DFT results

ReTa₅B₄ (P4/m, #83) by PBE => shear modulus 202 GPa, Young's modulus 490 GPa
GaTi (I4₁/amd, #141) by r2SCAN => shear modulus 71 GPa, Young's modulus 179 GPa
ULi₄O₅ (I4/m, #87) by r2SCAN+U => shear modulus 55.1 GPa, Young's modulus 136 GPa
PdAu2Bi3 (P63mc) by r2SCAN => shear modulus 16 GPa, Young's modulus 44 GPa
NiScYSi₂ (C2/m, #12) by r2SCAN => shear modulus 74.2 GPa, Young's modulus 182 GPa
MoN (R3̄m, #166) by r2SCAN => shear modulus 181.1 GPa, Young's modulus 466 GPa [measured: MoN (P63mc): shear modulus = 190 GPa (ultrasonic sound velocities)]
Ga₈CuZr₂ (P4/mmm, #123) by r2SCAN => shear modulus 27.9 GPa, Young's modulus 77 GPa
K₂GeTeO₆ (R3, #146) by r2SCAN => shear modulus 43 GPa, Young's modulus 110 GPa